We ran HSE on ordered Mg0.5Zn0.5Se0.5Te0.5 [#25] (+1% biaxial strain parallel to (001)) and found that its calculated bandgap energy is 2.2 eV.
When AlN [F-43m] is calculated with PBEsol+D3(BJ), the calculated bandgap energy is 3.2 eV. In experiments on it, the band gap is 5.34 eV (zincblende).
When wurtzite indium nitride (+1.5% biaxial strain parallel to (10-10)) is calculated with GGA-PBE, the calculated bandgap energy is 0.0 eV. Experimentally, unstrained InN (wurtzite, P63mc) has a band gap of 0.7 eV (298 K, approximate).
We ran HSE06@PBE on ordered ZnS0.75Se0.25 [#156] (+1.5% biaxial strain parallel to (0001)) and found that its calculated bandgap energy is 2.7 eV.
We ran r²SCAN on Pb2CrMoO8 [#119] (remark: doubtful) and found that its calculated bandgap energy is 2.1 eV.
When 2H-silver indium oxide [#194] is calculated with GW (G0W0 from PBE), the calculated bandgap energy is 1.3 eV. Experimentally, AgInO2 (3-layer polytype, R-3m) has a band gap of 2.05 eV (powder, diffuse reflectance).
When ordered Zn0.25Cd0.75O [#215] (-0.5% biaxial strain parallel to (001)) is calculated with WC, the calculated bandgap energy is 0.0 eV. In experiments on unstrained Zn0.25Cd0.75O (alloy, Fm-3m), the optical gap is 2.8 eV.
When CoIrNi2Si4 [#6] is calculated with GGA-PBEsol, the calculated bandgap energy is 0.0 eV.
When K5NaSe3 [#189] is calculated with r²SCAN, the calculated bandgap energy is 1.6 eV.
We ran GW (G0W0 from PBE) on Sc3InAl2N6 [P3m1] (at 8 GPa) and found that its calculated bandgap energy is 1.4 eV.
We ran r²SCAN on Si5C3Ge2 [#119] ([001] axis strained uniaxially by +1.2%) and found that its calculated bandgap energy is 0.0 eV.
When PrBiTe2Cl2 [#99] is calculated with GGA-PBEsol, the calculated bandgap energy is 0.0 eV.